DFT results

Q: What does GGA-PBEsol give for PtNi₃Ge₄ (P4/mmm)?
A: The volume is 13.4 Å³/atom.

Q: What does GGA-PBEsol give for MoPtNi (Imm2)?
A: The volume is 13.5 Å³/atom.

Task: estimate the GFN1-xTB (tight binding) result for ordered In₀.₂₅Al₀.₇₅P (R3m).
Answer: volume 22.7 Å³/atom

Q: What does GGA-PBE give for AgGaSSe (I2₁2₁2₁)?
A: The volume is 24.0 Å³/atom.

Task: estimate the GGA-PBE result for RbSrInP2 (P-4m2).
Answer: volume 37.6 Å³/atom

Task: estimate the GGA-PBE result for Se₂MoO₉ (Cmmm).
Answer: volume 14.7 Å³/atom

Q: What does PBE+U give for Ca₆MnFe₃O₁₂ (C2)?
A: The volume is 12.2 Å³/atom.

Task: estimate the GFN1-xTB (tight binding) result for luzonite-type Ga₀.₇₅Al₀.₂₅As (at 6 GPa).
Answer: volume 21.6 Å³/atom

Task: estimate the r²SCAN result for AcBr₃ (P6₃/m).
Answer: volume 34.3 Å³/atom
Experiment gives it a volume of 33.06 Å³/atom (diffraction).

Q: What does GGA-PBEsol give for W3Mo5N8 (P-3m1) (-2% biaxial strain in the (0001) plane)?
A: The volume is 9.6 Å³/atom.

Q: What does GGA-PBEsol give for NaGdTi₂O₆ (I4̄2m)?
A: The volume is 11.0 Å³/atom.

Q: What does GGA-PBE give for Ti2Sn3O10 (Cmm2)?
A: The volume is 11.8 Å³/atom.

Task: estimate the GGA-PBEsol result for In₃Al₂P₄Sb (Cm).
Answer: volume 24.9 Å³/atom

Task: estimate the GGA-PBE result for Rb3Na2Br5 (I4/mmm) (at 2 GPa).
Answer: volume 33.6 Å³/atom

Task: estimate the WC result for Ag₄InBi (R3).
Answer: volume 20.2 Å³/atom

Task: estimate the GGA-PBE result for wurtzite CdS (P63mc).
Answer: volume 25.9 Å³/atom
Experiment gives it a volume of 25.12 Å³/atom (diffraction).